Simulation summary

Task: estimate the r2SCAN meta-GGA result for TiSiC2 in P3m1 (on the lattice of HfSiC2).
Answer: static dielectric constant 18.9

Q: What does DFT (PBEsol) give for hexagonal Al<sub>2</sub>ScN<sub>3</sub> in P6<sub>3</sub>mc, hexagonal (with the lattice vectors of GaAl<sub>2</sub>N<sub>3</sub>)?
A: The static dielectric constant is 10.0.

Task: estimate the DFT (PBEsol) result for 2H-CuAlO2 in P63/mmc.
Answer: static dielectric constant 9.5
When CuAlO2 (R-3m) is measured, the static permittivity is 9.3 (single crystal, in the basal plane, infrared reflectance and fringe fit).

Task: estimate the DFT (PBE) result for orthorhombic ordered Ge<sub>0.5</sub>Si<sub>0.5</sub>O<sub>2</sub> in Cmmm, orthorhombic (8 GPa).
Answer: static dielectric constant 12.1

Q: What does DFT (PBEsol) give for cubic In<sub>3</sub>BP<sub>4</sub> in P-43m, cubic (remark: doubtful)?
A: The static dielectric constant is 16.1.

Q: What does r2SCAN meta-GGA give for cubic ordered In<sub>0.75</sub>Al<sub>0.25</sub>P in P-43m, cubic ((001)-plane biaxial strain: -1.2%)?
A: The static dielectric constant is 11.6.

Task: estimate the PBE+D3(BJ) result for hexagonal AlBNP in P-6m2, hexagonal (shear strain of +4.5% between the [1-100] and [11-20] directions) (remark: doubtful).
Answer: static dielectric constant 16.1

Task: estimate the DFT (PBEsol) result for trigonal Zn<sub>3</sub>CdS<sub>3</sub>Se in P3m1, trigonal.
Answer: static dielectric constant 9.6

Q: What does DFT (PBEsol) give for orthorhombic Ga<sub>2</sub>BP<sub>3</sub> in Imm2, orthorhombic ((001)-plane biaxial strain: +3%) (remark: doubtful)?
A: The static dielectric constant is 12.7.

Q: What does DFT-LDA give for cubic ordered Mg<sub>0.75</sub>Zn<sub>0.25</sub>O in Pm-3m, cubic (20 GPa)?
A: The static dielectric constant is 9.4.

Q: What does DFT (PBE) give for zinc-blende BN?
A: The static dielectric constant is 7.0.
In the lab, BN (F-43m) shows a static permittivity of 7.1 (cubic, 300 K, IR reflectivity).

Q: What does DFT (PBEsol) give for YLuAl2O6 in P-3m1?
A: The static dielectric constant is 15.7.

Task: estimate the DFT (PBE) result for cubic ordered Ga<sub>0.25</sub>Al<sub>0.75</sub>N in P-43m, cubic ((001) plane strained biaxially by +2%, remaining dimensions unchanged).
Answer: static dielectric constant 9.6

Q: What does DFT (PBE) give for orthorhombic tridymite (SiO<sub>2</sub>) in C222<sub>1</sub>, orthorhombic (+1.2% strain applied along the [100] axis)?
A: The static dielectric constant is 3.9.
When unstrained SiO2 (amorphous, fused quartz) is measured, the static permittivity is 3.9 (at 1 MHz).

Q: What does DFT (PBEsol) give for orthorhombic TiZr<sub>2</sub>HfO<sub>8</sub> in C222, orthorhombic?
A: The static dielectric constant is 21.5.

Task: estimate the DFT (PBE) result for rhombohedral ordered NaCl<sub>0.5</sub>Br<sub>0.5</sub> in R-3m, rhombohedral.
Answer: static dielectric constant 6.8

Task: estimate the DFT (PBEsol) result for hexagonal AlAs in P6<sub>3</sub>mc, hexagonal (with the lattice vectors of AlP).
Answer: static dielectric constant 10.8
In experiments on unstrained AlAs (zincblende, F-43m), the static permittivity is 10.1 (300 K).

Q: What does DFT (PBEsol) give for perovskite NaSbO<sub>3</sub>?
A: The static dielectric constant is 13.3.

Q: What does DFT (PBEsol) give for chalcopyrite MgSiN<sub>2</sub>?
A: The static dielectric constant is 9.1.
Measurements on MgSiN2 (Pna21) find a static permittivity of 9.5 (powder).

Q: What does DFT (PBEsol) give for tetragonal ordered Hf<sub>0.5</sub>Zr<sub>0.5</sub>O<sub>2</sub> in P-4m2, tetragonal ((110)-plane biaxial strain: -0.8%)?
A: The static dielectric constant is 45.8.
In experiments on Hf0.5Zr0.5O2 (alloy), the static permittivity is 61 (10 nm film, 1 kHz, zero bias, oxygen-deficient (0.1 s ozone dose), mixed orthorhombic/tetragonal, small-signal capacitance).

Task: estimate the DFT (PBE) result for GaAlP2 in P-4m2 (-1% biaxial strain in the (001) plane).
Answer: static dielectric constant 11.5

Task: estimate the r2SCAN meta-GGA result for RbSbF6 in R-3.
Answer: static dielectric constant 4.9

Task: estimate the DFT (PBEsol) result for wurtzite MgO (+0.8% strain applied along the [11-20] axis).
Answer: static dielectric constant 6.1
In experiments on unstrained MgO (Fm-3m), the static permittivity is 9.8 (bulk).

Task: estimate the DFT (PBEsol) result for trigonal Li<sub>2</sub>NaH<sub>3</sub> in P-3m1, trigonal (-1% strain applied along the [11-20] axis).
Answer: static dielectric constant 12.3